r²SCAN+D3(BJ) predicts that ZrWS4 in P-6m2 has a density ρ of 5.632 g/cm^3, a mean nearest-neighbour (NN) spacing of 2.487 Å, an a of 3.353 Å, a c-axis lattice parameter of 12.22 Å and a mean distance d_avg of the 6 nearest atoms from the Zr site of 2.525 Å.
TM predicts that SnTl2Se2O8 in R-3m, no. 166 has an average electron effective mass of 0.56 m_0.
HSE06 predicts that Cu3AlS4 in I-42m, no. 121 has a frequency of the lowest Γ-point optical mode (negative values denote imaginary frequencies) of 92.16 cm-1.
r²SCAN gives Zn2HgSbI3 in Pm, no. 6 a theoretical energy band gap of 0.78 eV.
Measurements on Cu2InGaTe4 (alloy, I-42d) find a band gap of 1.27 eV (film, optical absorption). HSE06 predicts that Cu2InGaTe4 in I-4, no. 82 (+1.5% (110) biaxial strain) has a theoretical energy band gap of 1.04 eV.
PBEsol+SOC predicts that CoCu2In2 in P3m1, no. 156 (under 8 GPa pressure) has a near-Fermi-level density of states (DOS, window half-width ≈ 0.2 eV) of 0.692 states/eV per atom.
HSE06 predicts that RbNa2Sc3S6 in Cm, no. 8 (in the unit cell of RbNa2Sc3Se6) has a mean nearest-neighbour (NN) spacing of 2.723 Å and a mean distance between the S site and its first-shell neighbors of 2.754 Å.
PBEsol gives Mn5Fe in P-62m, no. 189 a near-Fermi-level density of states (DOS, window half-width ≈ 0.2 eV) of 1.235 states/eV per atom, an isotropic shear modulus μ (Hill approximation) of 151.3 GPa, a Hill Young's modulus EH of 391.1 GPa, an elastic stiffness coefficient c11 of 510.1 GPa, an elastic stiffness coefficient c12 of 253.4 GPa and an elastic stiffness coefficient c13 of 176.4 GPa.